Compound; Space group; Case; Functional; Remark; Result; measured
Ca3Al2Si3O12 garnet; -; -; DFT-LDA; -; "elastic constant C33 333 GPa; elastic constant C44 103 GPa; elastic constant C66 103 GPa"; C44 102.9 GPa (grossular garnet, single crystal, 300 K)
layered perovskite La2Ti2O7; P21, no. 4; -; r²SCAN0; -; electronic permittivity 4.52; -
Rb2Cu2TiS4; P42/mcm, no. 132; -; HSE06+D3; -; calculated band gap 2.56 eV; band gap 2.19 eV (optical absorption)
Lu5Sn3; P63/mcm, no. 193; -; HSEsol; -; volume 25.8 Å³/atom; -
NaV2O5; Pmmn, no. 59; -; HSE; in its own antiferromagnetic order; magnetic moment 0.00 μB/atom; -
NaCl-type SrTe; -; -; r²SCAN; -; "isotropic shear modulus 22.4 GPa; isotropic Young's modulus 55.5 GPa; elastic constant C11 82.4 GPa; elastic constant C12 11.3 GPa; elastic constant C13 11.3 GPa; elastic constant C33 82.4 GPa"; -
Na2CdGe2S6; Cc, no. 9; -; LAK; -; calculated band gap 2.97 eV; -
InI; Cmcm, no. 63; -; r²SCAN+D4; -; "lattice constant a 4.855 Å; lattice constant b 12.743 Å; lattice constant c 4.756 Å"; a = 4.75, b = 12.76, c = 4.91 Å (diffraction, on the paper's own axes)
CuNb3O8; P21/c, no. 14; -; BLYP; -; volume 12.4 Å³/atom; volume 11.67 Å³/atom (diffraction)
L12 YPd3; -; -; r²SCAN+D4; -; lattice constant a 4.083 Å; a = 4.074 Å (AuCu3 I type (L1_2))
antifluorite K2O; Fm-3m, no. 225; -; revTPSS; -; volume 22.0 Å³/atom; volume 22.22 Å³/atom (diffraction)
Er; P63/mmc, no. 194; -; r²SCAN0; -; bulk modulus 48 GPa; bulk modulus 44 GPa (hcp, equation of state fit)
corundum-type Co4Nb2O9; -; -; revPBE+D3; "D3 may have made this false; in its own antiferromagnetic order"; magnetic moment 0.00 μB/atom; -
Ni2In-type MnPtGa; -; -; OFR2; in its own antiferromagnetic order; magnetic moment 0.00 μB/atom; net moment 1.1 μB/atom (saturated by a field of about 0.5 T along c, from 2 to 50 K, by magnetometry, on a single crystal)
Ag3CuS2; I41/amd; -; rVV10; -; "lattice constant a 8.646 Å; lattice constant c 12.215 Å"; a = 8.671, c = 11.757 Å (jalpaite, 298 K)
pyrite-type MnSe2; Pa-3, no. 205; -; revPBE+D3; D3 may have made this false; volume 18.6 Å³/atom; volume 22.02 Å³/atom (diffraction)
C15 ZrZn2; Fd-3m; -; SCAN; -; formation energy -0.42 eV/atom; formation enthalpy -148 kJ/mol (298 K)
Sr2Co2O5; Ima2; -; DFT-LDA; -; magnetic moment 0.02 μB/atom; -
bromargyrite (AgBr); -; -; AM05; -; "longitudinal speed of sound 2.97 km/s; transverse speed of sound 1.20 km/s; Debye temperature 141 K"; longitudinal speed of sound 2.9 km/s, Debye temperature 144 K (298 K, calorimetric, fitted to room-temperature data)
TbPO4; I41/amd, no. 141; -; B3LYP; of the electrons alone, at long wavelengths; "refractive index 1.73; birefringence 0.102"; refractive index 1.866 (at 589 nm, along c)
CePO4; P21/c, no. 14; -; optB88-vdW; -; volume 12.7 Å³/atom; volume 12.48 Å³/atom (diffraction)
Li(H2SeO3)(HSeO3); Pc, no. 7; -; r²SCAN+D4; -; volume 10.6 Å³/atom; volume 10.77 Å³/atom (diffraction)
L21 Co2FeSi; -; -; MACE-MPA-0 (a learned potential that was trained on PBE), at its own relaxed structure and not DFT's; -; volume 11.1 Å³/atom; -
K2Au2SnS4; P-1; on the r2SCAN+rVV10 structure; G₀W₀@r²SCAN, plus r²SCAN's shift by spin-orbit coupling; -; calculated least direct gap 3.37 eV; -